{"compound": "URu2Si2", "space_group": "I4/mmm", "method": "revPBE", "volume [Å³ per atom]": 16.7, "expt.": "volume = 16.30 Å³/atom (diffraction)"}
{"compound": "α-alumina", "space_group": "No. 167", "method": "optB88-vdW", "isotropic shear modulus [GPa]": 152, "isotropic Young's modulus [GPa]": 377, "isotropic Poisson's ratio": 0.237, "elastic constant C11 [GPa]": 466, "elastic constant C12 [GPa]": 152, "elastic constant C13 [GPa]": 112, "expt.": "shear modulus = 163.2 GPa (corundum, 298 K, isotropic average), Young's modulus = 400 GPa (corundum, ceramic, sintered), Poisson's ratio = 0.23, C11 = 497.35 GPa (trigonal, single crystal, 300 K), C12 = 160 GPa (sapphire, 293 K), C13 = 117.2 GPa (sapphire, single crystal)"}
{"compound": "ammonium chloride", "space_group": "No. 215", "method": "HSE06+D3", "bulk modulus [GPa]": 27, "expt.": "NH4Cl (solid, Pm-3m): bulk modulus = 17.8 GPa (298 K, adiabatic)"}
{"compound": "CdGeLi2S4", "space_group": "No. 31", "method": "r2SCAN0", "lattice constant a [Å]": 7.742, "lattice constant b [Å]": 6.840, "lattice constant c [Å]": 6.376, "expt.": "a = 7.737, b = 6.85, c = 6.369 Å (296 K, diffraction, on the paper's own axes)"}
{"compound": "cesium silver bismuth bromide double perovskite", "method": "RPBE", "lattice constant a [Å]": 11.805, "expt.": "a = 11.271 Å (double perovskite)"}
{"compound": "Ag3VO4", "space_group": "C2/c", "system": "on the r2SCAN structure", "method": "LC-ωPBE", "calculated least direct gap [eV]": 7.67}
{"compound": "corundum-type vanadium sesquioxide", "method": "PET-OMATPES (a learned potential that was trained on r2SCAN), at its own relaxed structure and not DFT's", "volume [Å³ per atom]": 10.0, "expt.": "volume = 9.88 Å³/atom (diffraction)"}
{"compound": "layered perovskite lanthanum dititanate", "space_group": "No. 4", "method": "PBE0", "calculated band gap [eV]": 5.32, "expt.": "band gap = 3.8 eV (monoclinic perovskite)"}
{"compound": "β-cadmium tellurite", "method": "r2SCAN0", "energy of formation [eV per atom]": -1.21, "expt.": "CdTeO3 (phase not stated): formation enthalpy = -645.6 kJ/mol (crystalline)"}
{"compound": "geikielite (magnesium titanate)", "method": "r²SCAN", "elastic constant C33 [GPa]": 283, "elastic constant C44 [GPa]": 85.7, "elastic constant C66 [GPa]": 99.8}
{"compound": "Ba4Ga5LiSe12", "space_group": "No. 114", "method": "B3LYP", "energy of formation [eV per atom]": -1.43}
{"compound": "L12 AuCu3", "method": "optB86b-vdW", "elastic constant C33 [GPa]": 191, "elastic constant C44 [GPa]": 69.9, "elastic constant C66 [GPa]": 69.9, "expt.": "C44 = 66.3 GPa (single crystal)"}
{"compound": "tetragonal dimolybdenum nitride", "method": "revPBE+D3", "energy of formation [eV per atom]": -0.31, "expt.": "formation enthalpy = -0.283 eV per atom (at 298 K, by combustion calorimetry)"}
{"compound": "rocksalt cobalt(II) oxide", "space_group": "No. 225", "method": "r2SCAN+rVV10", "spin moment of Co [μB]": 2.50, "expt.": "ordered moment = 3.8 μB (NaCl type, for Co, extrapolated to 0 K)"}
{"compound": "β-NbPt3", "method": "HSEsol", "volume [Å³ per atom]": 15.2, "expt.": "volume = 15.35 Å³/atom (diffraction)"}
{"compound": "demicheleite-(I) (BiSI)", "space_group": "Pnma", "method": "MS2", "calculated least direct gap [eV]": 2.11, "expt.": "smallest direct gap = 1.63 eV (room-temperature photoluminescence peak)"}